crystal, symmetry, case, method, remark, cell volume per atom [Å³/atom], lab value
Sc2AlN3, No. 139, uniaxial strain ∥ [110]: +1%, SevenNet-0+D3(BJ) (machine-learned potential), -, 10.4, -
Sc4GaN5, Immm, -, GGA-PBEsol, -, 10.8, -
Al2PN, P-4m2, at 2 GPa, GGA-PBEsol, -, 14.5, -
Co2PdNi2, No. 166, ε_biax = +2% in the (0001) plane, GGA-PBEsol, -, 11.7, -
NbCrSe2, No. 187, ε_biax = -1% in the (10-10) plane, GGA-PBEsol, not the ground state, 20.0, -
SnGe3Te4, Cm, -1% biaxial strain in the (001) plane, r²SCAN, -, 28.9, -
AgWO3, No. 221, -, GGA-PBEsol, -, 11.8, -
Ta6AlSiC4, No. 187, -, PET-OMAD-S (machine-learned potential), -, 12.9, -
nickel thiophosphate (NiPS3), No. 12, ε_biax = -1% in the (001) plane, PBE+D3(BJ), -, 17.4, -
HfNiGe, No. 216, -, r²SCAN, -, 16.4, -
NaCaAsO4, No. 62, -, PET-OMat-S (machine-learned potential), -, 14.9, "volume = 14.32 Å³/atom (173 K, diffraction)"
NbW2Si6, C222, +2% uniaxial strain along [100], PET-OMAD-S (machine-learned potential), -, 13.8, -
ordered PbHf0.5Ti0.5O3, No. 225, ε_biax = +0.75% in the (001) plane, GGA-PBEsol, -, 13.0, -
ordered Zr0.6Ti0.4N, No. 12, ε_biax = -3% in the (100) plane, SevenNet-0 (machine-learned potential), -, 10.9, -
In2BAs3, No. 156, -, MACE-MPA-0 (machine-learned potential), -, 24.5, -
strontium orthoplumbate (Sr2PbO4), No. 55, -, RPBE, -, 17.0, volume = 15.47 Å³/atom (diffraction)
RuTaO4, Cmmm, -, SevenNet-0 (machine-learned potential), -, 11.5, -
Hf3Zr2TiN6, No. 12, uniaxial strain ∥ [001]: +2.4%, PET-OMAD-S (machine-learned potential), -, 11.3, -
Pb4AsTe2Br, No. 1, P1 configuration, GGA-PBE, -, 33.8, -
ordered In0.5Ga0.25Al0.25As, No. 115, -, r²SCAN, -, 25.5, -
Li2CuCl3, No. 164, at a pressure of 3 GPa, GGA-PBEsol, -, 15.1, -
Si3C2Sn, P3m1, +2.4% biaxial strain in the (0001) plane, GGA-PBE, -, 16.7, -
ZrGeSiO6, No. 3, -, CHGNet 0.3.0 (machine-learned potential), -, 18.7, -
CsLuS2, No. 194, ε_biax = +3% in the (0001) plane, PET-OMAD-S+D3(BJ) (machine-learned potential), -, 26.6, -